Simulation summary

YBi3O6 [R3c] was studied in DFT-r2SCAN, where its cell volume per atom equals 17.2 Å³ per atom.
Within DFT-r2SCAN, HfZrSi2O8 [I-4m2] is found to have a cell volume per atom of 10.9 Å³ per atom.
Within DFT-r2SCAN, spinel trinickel tetraselenide is found to have a cell volume per atom of 17.6 Å³ per atom. In experiments on Ni3Se4 (C2/m), the volume is 16.79 Å³/atom (diffraction).
Zr9Sn4C6 [R-3m] was studied in DFT-r2SCAN, where its cell volume per atom equals 16.9 Å³ per atom.
BaSc6Se9 [P-31m] was studied in DFT-r2SCAN, where its cell volume per atom equals 26.6 Å³ per atom.
Hf5ZrN3 [C2/m] was studied in DFT-r2SCAN, where its cell volume per atom equals 15.5 Å³ per atom.
ordered Ga1.125Al0.875O3 [P1] was studied in DFT-r2SCAN, where its cell volume per atom equals 9.7 Å³ per atom.
LaPrNi8Ru2 [Pmmm] was studied in DFT-r2SCAN, where its cell volume per atom equals 14.8 Å³ per atom.